r2SCAN run on orthorhombic magnesium gold oxide (MgAu2O4) (space group #20) finished: E_form = -0.98 eV atom⁻¹
an index that was given by hand run on cubic calcium palladium oxide (CaPd3O4) (space group #223), gap: HSE06, wavelength: 193, period: 100, width: 30, height: 150 (remark: with an index that was given by hand) finished: wire-grid polarizer extinction ratio at 193 nm = 48.5 dB, WGP transmission T (λ = 193 nm) = 28 %, n_film(193 nm) = 2.19, film k at 193 nm = 1.14
Boltzmann equation in PET-MAD, on a structure that the potential relaxed and DFT didn't run on tetragonal LiBO2 (space group #122), temperature: 300 finished: mean phonon thermal conductivity κph at room temperature from the Peierls-Boltzmann equation with a learned interatomic potential = 32.20 W/m·K, κph at room temperature along the most thermally conductive direction, from the BTE using a machine learning potential (MLP) = 32.84 W/m·K, κL along the lowest-κ direction at room temperature (MLIP, BTE) = 30.92 W/m·K, anisotropy factor κ_lat(max)/κ_lat(min) at room temperature from the BTE with MLIP force constants = 1.06, κL,avg (300 K, isotopically pure, BTE, MLIP) = 33.36 W/m·K, average phonon broadening relative to mode frequency at room temperature from the BTE with a machine-learning force field = 0.80 %
r2SCAN run on rhombohedral Hf6WO6N6 (space group #148) finished: E = 284 GPa
r2SCAN+U run on CaCo2Sb2O8 (space group Cmc21) finished: compression modulus = 117 GPa
r2SCAN, with independent particles run on NaCl-type YSb finished: film k at 365 nm = 1.93, n_film(365 nm) = 2.92
r2SCAN run on Li2Si3O7 (space group Cmc21), temperature: 300 finished: κL along c at room temperature (r2SCAN-BTE) = 4.53 W/m·K
r2SCAN+rVV10 run on CdHfN2 (space group I-42d), (110) surface finished: surface energy per unit area = 1.97 J m-2
r2SCAN+rVV10 run on tetragonal MgSiN2 (space group #92) finished: shear elastic modulus = 94 GPa, E = 240 GPa; vs lab value: MgSiN2 (Pna21): shear modulus 113 GPa (powder), Young's modulus 281 GPa (powder)
r2SCAN run on orthorhombic hafnium oxide (HfO2) (space group #62) finished: mass per unit volume = 9.97 g cm⁻³, E_compound − E_competing phases = 34 meV/atom, cohesive energy = 7.78 eV atom⁻¹; vs lab value: HfO2 (phase not stated): cohesive energy 7.815 eV per atom (heats of formation); HfO2 (tetragonal, P42/nmc): density 10 g/cm³
a learned potential, quasi-harmonic to first order, on a structure that the potential relaxed and DFT didn't run on hexagonal intermetallic Hf4Al3 (space group #191) finished: αL (directional avg., 300 K, ML potential) = 8.3 ppm/°C, average linear CTE (300–1000 K, MLIP) = 8.7 ppm/°C, Grüneisen γ (300 K, ML potential) = 1.49, MLIP-predicted isochoric thermal pressure coefficient at room temperature = 3.01 MPa/K, a-axis CTE at room temperature (MLIP) = 7.3 ppm/°C, coefficient of thermal expansion in the b direction at room temperature calculated with a machine learning interatomic potential = 7.3 ppm/°C
r2SCAN with the gap of HSE06, with independent particles run on hawleyite (CdS) finished: film k at 193 nm = 1.32, n_film(193 nm) = 2.84